Task: estimate the rev-vdW-DF2 result for TiPtSi (space group Pnma) (remark: doubtful: it includes the strain energy of another functional's geometry).
Answer: ΔE$_{f}$ -1.0 eV atom⁻¹

Task: estimate the r²SCAN+rVV10 result for HRhS$_{2}$ (space group Pmn2$_{1}$) (-0.8% biaxial strain in the (010) plane).
Answer: atomic volume 16 Å3/atom

Task: estimate the r2SCAN result for CrNiAl$_{2}$ (space group P4/mmm).
Answer: net magnetization 0.6 μB/atom

Q: What does MACE-MPA-0 (machine-learned potential) give for Pt$_{2}$Sn$_{3}$ (space group P6$_{3}$/mmc)?
A: The atomic volume is 22 Å3/atom.
Experimentally, Pt2Sn3 (P63/mmc) has a volume of 21.08 Å³/atom (diffraction).